Computed values

When unstrained SiC (3-layer polytype, F-43m) is measured, the highest zone-centre phonon is 795 cm⁻¹ (Raman).
Q: What does r2SCAN give for SiC in #136 (-2% [100] uniaxial strain) (remark: without LO-TO splitting)?
A: The highest Γ-point phonon frequency is 938 cm⁻¹.

Q: What does PET-OMat-S (machine-learned potential) give for InNaRb$_{2}$Cl$_{4}$ in #10 (remark: without LO-TO splitting)?
A: The highest Γ-point phonon frequency is 157 cm⁻¹.

Task: estimate the PBEsol result for Mn2CoMoO6 in R3 (remark: without LO-TO splitting).
Answer: highest Γ-point phonon frequency 663 cm⁻¹

Task: estimate the r2SCAN result for BaNiZnH6 in P-6m2 (remark: without LO-TO splitting).
Answer: highest Γ-point phonon frequency 1491 cm⁻¹

When InSe (γ (3R), R3m) is measured, the highest zone-centre phonon is 225 cm⁻¹ (single crystal, A1 nonpolar mode, Raman scattering).
Q: What does rVV10 give for InSe in #12 (remark: doubtful: it relaxed to a cell whose proportions differ from the given one's by over 8%; without LO-TO splitting)?
A: The highest Γ-point phonon frequency is 201 cm⁻¹.

Task: estimate the PBEsol result for IrCsSe$_{2}$ in #164 (remark: without LO-TO splitting).
Answer: highest Γ-point phonon frequency 215 cm⁻¹

Experiment gives MgSiN2 (wurtzite-derived orthorhombic, Pna21) at ambient pressure a highest zone-centre phonon of 1026 cm⁻¹ (powder, Raman).
Task: estimate the PBEsol result for chalcopyrite MgSiN$_{2}$ (at 5 gigapascals) (remark: without LO-TO splitting).
Answer: highest Γ-point phonon frequency 888 cm⁻¹

Task: estimate the PBEsol result for Sc$_{5}$YN$_{6}$ in #164 (remark: without LO-TO splitting).
Answer: highest Γ-point phonon frequency 631 cm⁻¹

Q: What does PET-OMat-S (machine-learned potential) give for Ag$_{2}$PdLiZr$_{8}$ in #139 (remark: without LO-TO splitting)?
A: The highest Γ-point phonon frequency is 380 cm⁻¹.

Q: What does HSE06 give for Ag$_{2}$Rb$_{2}$SeTe in #187 (-1% equibiaxial strain in (10$\bar{1}$0)) (remark: without LO-TO splitting)?
A: The highest Γ-point phonon frequency is 157 cm⁻¹.

Q: What does r2SCAN+rVV10 give for Hf$_{2}$S$_{2}$SeTe in #156 (remark: without LO-TO splitting)?
A: The highest Γ-point phonon frequency is 309 cm⁻¹.

Q: What does PBEsol give for In$_{5}$BAs$_{2}$Sb$_{4}$ in #156 (remark: without LO-TO splitting)?
A: The highest Γ-point phonon frequency is 584 cm⁻¹.